When trigonal Cu<sub>5</sub>AgRu<sub>2</sub> in P3m1 (-3% uniaxial strain along [0001]) is calculated with DFT (r2SCAN), the average lateral strain is 0.790 %.
We ran DFT (PBEsol) on Ti5Nb4Ir in P4/mmm and found that its bulk elastic modulus is 160 GPa.
We ran DFT (PBEsol) on NaAuS2 in Cmcm and found that its calculated bandgap energy is 0.27 eV.
We ran DFT (LDA) on TeI4 in I41/amd and found that its calculated lowest direct bandgap is 1.486 eV.
We ran MACE-MPA-0+D3(BJ) (machine-learned potential) on triclinic C<sub>18</sub>H<sub>10</sub>Cl<sub>2</sub>O<sub>2</sub>S<sub>2</sub> in P-1 and found that its volume per atom is 11.8 Å³ per atom. In experiments on it, the volume is 11.20 Å³/atom (130 K, diffraction).
We ran hybrid DFT (HSE06) on tetragonal MgBeO<sub>2</sub> in I-42d and found that its bulk elastic modulus is 167 GPa.
We ran hybrid DFT (HSE06) on tetragonal Ag<sub>5</sub>F<sub>4</sub>I in I4/m and found that its calculated lowest direct bandgap is 2.204 eV.
When CoNiGe2Si2 in R3m (at 2.5 GPa) is calculated with DFT (PBEsol), the volume per atom is 13.5 Å³ per atom.